First-principles data

HSE06 predicts that LiIO3 [P63] has a computed band gap of 5.25 eV. As measured, it has a band gap of 4.0 eV (298 K). Boltzmann equation in r²SCAN+U predicts that CaVSi2O6 [C2/c] has a share of the lattice thermal conductivity that is tunnelling between modes at 300 K by the Boltzmann equation in r2SCAN+U of 6.72 % and a mean width of the phonons, as a share of their frequency, at 300 K by the Boltzmann equation in r2SCAN+U of 1.23 %. r2SCAN predicts that Al2Mo3O12 [Pbcn] has a computed Kane energy of the transition across the least direct gap of 0.04 eV. r²SCAN+rVV10 predicts that trimagnesium diantimonide (Mg₃Sb₂) [P3̄m1] (temperature: 300) has a lattice thermal conductivity in its best direction at 300 K by the Boltzmann equation in r2SCAN of 1.60 W/(m K), a mean lattice thermal conductivity with one isotope of each element at 300 K by the Boltzmann equation in r2SCAN of 1.58 W/(m K), a share of the heat-carrying phonons' scattering that is by four-phonon collisions at 300 K by the Boltzmann equation in r2SCAN of 13.3 %, a free path beyond which half of the heat is carried at 300 K by the Boltzmann equation in r2SCAN of 7.7 nm, a lattice thermal conductivity along a at 300 K by the Boltzmann equation in r2SCAN of 1.55 W/(m K) and a lattice thermal conductivity along b at 300 K by the Boltzmann equation in r2SCAN of 1.55 W/(m K). When it is measured, the thermal conductivity is 1.55 W/(m K) (single crystal, in the basal plane, steady state below 300 K). HSE06 predicts that La3ScO6 [R-3] has a computed least direct gap of 5.63 eV, a density of 5.64 g/cm³ and an energy above competing phases of 32 meV/atom. r²SCANh gives AgCuInGaTe₄ [I4̄] a formation energy of -0.41 eV/atom. r²SCAN+rVV10 gives Cu₄CdZnSn₂S₈ [P4̄2m] a lattice thermal conductivity in its best direction at 300 K by the Boltzmann equation in r2SCAN of 7.45 W/(m K). r²SCAN+rVV10 predicts that 3R-niobium(IV) sulfide [R3m] has a volume of 19.7 Å³/atom. r2SCAN predicts that Y₃CoO₆(213̄1) [R3̄] (nonmagnetic calculation) (remark: may be polar) has a surface energy of 1.39 J/m2. r2SCAN predicts that Sr₃PrMn₂O₈ [Amm2] has a volume of 13.1 Å³/atom. r2SCAN gives Zr2TaC [R-3m] a bulk modulus of 153 GPa. Meep, on r²SCAN predicts that BaTl₂ [P6₃/mmc] has a wire-grid extinction ratio at 365 nm of 25.1 dB and a wire-grid transmittance at 365 nm of 68 %. r²SCAN+rVV10 gives Cu₂Ga₂Se₃S(001) [C2] a surface energy of 0.65 J/m2. r2SCAN gives ZrFeCo [Imma] a shear modulus of 68 GPa and a Young's modulus of 176 GPa. r2SCAN gives Gd₂B₄O₉(101) [P1̄] a surface energy of 0.92 J/m2. r2SCAN gives KAuO2 [Pmmm] a formation energy of -0.91 eV/atom. r²SCAN+rVV10 predicts that NaHf₃S₆ [C2/m] has a magnetic moment of 0.00 μB/atom. r2SCAN gives Sc₂TlS [R3̄m] a shear modulus of 45 GPa and a Young's modulus of 113 GPa. r2SCAN gives W3Mo [Fm-3m] a bulk modulus of 309 GPa. r2SCAN predicts that Sr₂AuSb(321) [Fm3̄m] has a surface energy of 0.60 J/m2. r2SCAN predicts that YAgIn₂(041) [Cmcm] has a surface energy of 0.88 J/m2. r2SCAN predicts that Ba₂InO₃Cl [P4/nmm] has a formation energy of -2.59 eV/atom. r2SCAN gives ErSc(BO₃)₂ [R3̄] a formation energy of -3.33 eV/atom. AMSET (on HSE06's bands) predicts that CdIn₂GeN₄ [I4̄2m] (wavelength: 850, thickness: 1200, diameter: 5, bias: 3.4, gap: HSE06, bands: hse06, hole mobility: 7) (remark: with an input set by hand) has a mobility of electrons in the photodiode of 1818.5 cm²/(V s). r²SCAN+rVV10 gives TlCuPSe3 [P21/c] a bulk modulus of 29 GPa. HSE06 with spin-orbit coupling gives BaAg2SnS4 [I222] an excess of the least direct gap over the band gap by HSE06 with spin-orbit coupling of 0.55 eV and a narrowing of HSE06's band gap by spin-orbit coupling of 0.00 eV. PBEsol with the coupling to phonons predicts that CuAs [P6₃/mmc] has a Sommerfeld coefficient γ of 3.50 mJ/(mol K²). Boltzmann equation in PBEsol gives Rb2Tl2V2O7 [P-3m1] (temperature: 300) a mean width of the phonons, as a share of their frequency, at 300 K by the Boltzmann equation in PBEsol of 12.85 %. isotropic Eliashberg theory in r²SCAN gives Ti₃Ga₂Al₃ [Pmmm] a superconducting temperature by isotropic Eliashberg theory in r2SCAN, with any correction for spin-orbit coupling of 0.0 K. the Bethe-Salpeter equation for an X-ray absorption spectrum (on r²SCAN's bands) predicts that monoclinic dilithium carbonate has a cross-section at the first peak of the C K edge by the Bethe-Salpeter equation of 9.00 Mb. r2SCAN gives Ba₄RhO₆ [I4/mmm] a density of 6.45 g/cm³, an energy above competing phases of 15 meV/atom, a cohesive energy of 5.16 eV/atom and a states at Fermi level of 0.24 per eV per atom. r²SCAN+rVV10 gives ordered Zr₀.₅Ti₀.₅S₃ [Pm] a formation energy of -1.28 eV/atom.